Computed values

formula & space group & functional & mean atomic volume [Å³/atom] & measured \\
\hline
Al$_{4}$Pt$_{4}$Sc$_{3}$ & Immm & GGA-PBE & 17.8 & - \\
NaLu3MnF12 & P3 & r²SCAN & 11.9 & - \\
Pd$_{5}$Th$_{3}$ & P$\bar{6}$2m & r²SCAN & 21.9 & volume 21.57 Å³/atom (diffraction) \\
CrO$_{3}$ & R3 & r2SCAN+rVV10 & 15.3 & CrO3 (Ama2): volume 14.71 Å³/atom (diffraction) \\
CeMgNi$_{4}$ & F$\bar{4}$3m & r²SCAN & 14.1 & - \\
B$_{2}$Mn$_{3}$O$_{6}$ & Cc & HSE & 11.2 & B2Mn3O6 (Pnnm): volume 10.35 Å³/atom (diffraction) \\
NaSbS2 & Cc & r2SCAN+rVV10 & 24.5 & NaSbS2 (P-1): volume 23.95 Å³/atom (diffraction) \\
K5Co8S10 & P1 & r²SCAN & 21.0 & - \\
Cs2Li3I5 & C2/m & r²SCAN & 39.5 & - \\
Nd$_{2}$CuZn & #221 & r²SCAN & 23.8 & - \\
BaCu$_{2}$O$_{2}$ & I4$_{1}$/amd & GGA-PBEsol & 16.0 & volume 16.48 Å³/atom (diffraction) \\
Ho$_{3}$O$_{3}$Br$_{2}$Cl & #129 & GGA-PBE & 21.2 & - \\